Computed values

Compound	Symmetry	Case	experimental value	Method	Remark	Result
InRh2Mn	No. 166	-	-	WC	-	calculated E_gap 0.00 eV
In4N3P	No. 8	-	-	r2SCAN-L	-	V/N 18.0 Å³/atom
CsRb2Na3P2	R-3m	-	-	DFT-HSE06	-	calculated E_gap 0.81 eV
CoTi2	No. 140	keeping the Zr2Co lattice	-	DFT-r2SCAN	-	lowest optical phonon frequency at Γ (imaginary shown as negative) -52.76 cm-1
Pb4CGe3	No. 115	-	-	HSEsol	-	electronic density of states near the Fermi level (within about 0.2 eV) 0.201 states/eV per atom
BaZnO2	P3121	-	-	DFT-HSE06	without LO-TO splitting	highest Γ-point phonon frequency 627 cm-1
Al2Ni3AuTi2	No. 115	-	-	DFT-PBEsol	-	calculated E_gap 0.00 eV
Ba2ZrPdO6	Fm-3m	-	-	DFT-PBEsol	-	lowest optical phonon frequency at Γ (imaginary shown as negative) 117.2 cm-1; birefringence n∥ − n⊥ relative to the optic axis 0.000
ZrHf2CN2	No. 156	+3% uniaxial deformation along [11-20]	-	DFT-HSE06	-	calculated E_gap 0.00 eV
PbZrO4	No. 109	-	-	DFT-r2SCAN	-	enthalpy of formation -2.29 eV per atom
TeAsBr	P63mc	-	-	rVV10	-	calculated E_gap 0.75 eV
AgInSe2	No. 10	keeping the YAgSe2 lattice	unstrained AgInSe2 (I-42d): band gap = 1.2 eV	DFT-HSE06	-	calculated lowest direct band-gap energy E_dir 0.476 eV
Al4CuAg2	No. 123	-	-	DFT-HSE06	-	electronic density of states near the Fermi level (within about 0.2 eV) 0.227 states/eV per atom
CuAu	No. 221	-	CuAu (CuAu I, P4/mmm): formation enthalpy = -17.9 kJ/mol (298 K)	DFT-r2SCAN	-	enthalpy of formation -0.05 eV per atom
MoN2F4	P-1	-1.6% uniaxial strain along [100]	-	rVV10	-	V/N 16.0 Å³/atom
Al7GaN8	No. 156	-	-	DFT-r2SCAN	-	V/N 10.5 Å³/atom
Rb4PdPtH4	Cmmm	-	-	PET-MAD-S 1.6 (machine-learned potential)	-	bulk modulus 18 GPa
Rh3ScY2	No. 123	-	-	DFT-r2SCAN	-	ρ 7.835 g/cc; mean nearest-neighbour distance 2.871 Å; lattice parameter along the a axis 3.311 Å; unit-cell parameter c 10.28 Å; avg. 1NN shell distance (Rh site) 3.042 Å
Cd5MgS4Se2	No. 8	-	-	SevenNet-0 (machine-learned potential)	-	bulk modulus 48 GPa
VS2IBr	No. 2	keeping the NbS2IBr lattice	-	MACE-MPA-0+D3(BJ) (machine-learned potential)	without LO-TO splitting	highest Γ-point phonon frequency 556 cm-1
SrClBr	No. 166	-	-	DFT-HSE06	without LO-TO splitting	highest Γ-point phonon frequency 170 cm-1
In2O3	Pbcn	+3% biaxial strain in the (010) plane	unstrained In2O3 (cubic bixbyite, Ia-3): highest zone-centre phonon = 628 cm⁻¹ (powder, 300 K, Raman scattering)	DFT-r2SCAN	without LO-TO splitting	highest Γ-point phonon frequency 582 cm-1
Hf2SnS3Se3	R3	-	-	DFT (LDA)	-	enthalpy of formation -1.09 eV per atom
TlAgSe2	No. 166	biaxially strained by -1.2% in the (11-20) plane	unstrained TlAgSe2 (P-31m): volume = 28.01 Å³/atom (diffraction)	PET-MAD-S 1.6 (machine-learned potential)	-	V/N 23.1 Å³/atom
Mg2NiCu3	R-3m	-	-	DFT-HSE06	-	calculated E_gap 0.00 eV
AuCaSb	No. 186	-	-	GAM	doubtful: this method may have relaxed the cell to another structure than the given one	C33 46.07 GPa; C44 15.76 GPa
open-framework silicon (Si24)	No. 63	-	Si (diamond cubic, Fd-3m): highest zone-centre phonon = 520 cm⁻¹ (single crystal, micro-Raman)	SevenNet-0 (machine-learned potential)	without LO-TO splitting	highest Γ-point phonon frequency 430 cm-1
Na4Br2IClF4	No. 38	-	-	DFT-r2SCAN	-	static k value 5.0
B3 zinc oxide	-	+3% uniaxial deformation along [001]	-	PET-OMat-S (machine-learned potential)	-	energy relative to the unstrained structure 2.379 meV atom⁻¹; axial stress under uniaxial loading (tensile positive) 2.106 GPa
cubic strontium ferrate(IV)	-	+1.5% uniaxial deformation along [001]	-	DFT-HSE06	-	V/N 11.4 Å³/atom
ZnPt2Sc	No. 139	-0.75% uniaxial deformation along [100]	-	r2SCAN+SOC	-	V/N 15.6 Å³/atom
LuCu4Ga	Cmmm	-	-	vdW-DF2	-	electronic density of states near the Fermi level (within about 0.2 eV) 0.435 states/eV per atom